First-principles data

Formula	Symmetry	Method	Result	observed
SbO(PO4)	C2/c	r2SCAN, of the electrons alone, at long wavelengths	optical anisotropy Δn 0.057; index of refraction 1.745	-
Bi2InPSe3	R3m	HSE06	theoretical bandgap 1.14 eV	-
germanium monosulfide (GeS)	C2/m, no. 12	r2SCAN+rVV10	atomic volume 23.6 Å³/atom	GeS (Pnma): volume = 20.48 Å³/atom (diffraction)
lead palladium oxide (PbPdO$_{2}$)	Imma, no. 74	HSE06	atomic volume 15.2 Å³/atom	volume = 15.05 Å³/atom (diffraction)
calcium chloride (CaCl$_{2}$)	C2/m, no. 12	HSE06	magnetic moment 0.00 μB per atom	-
tetragonal bismuth oxyiodide	-	r2SCAN+rVV10	m$_{e}$* 0.31 m_0	-
ZrSe$_{2}$S	P2$_{1}$/m, no. 11	a calculation of effective masses (r2SCAN on HSE06+D3's structure, without spin-orbit coupling)	hole effective mass in the lightest direction 0.47 m_0; largest principal effective mass of holes 5.07 m_0; hole DOS mass 2.67 m_0; splitting between the top two valence bands at the VBM 0.16 eV; minimum VB1–VB2 splitting over states near the VBM 0.03 eV	-
Li$_{3}$CaHg$_{2}$	P6/mmm, no. 191	PBEsol	volumetric mass density 6.16 g/cm3; Fermi-level density of states 0.44 per eV per atom	-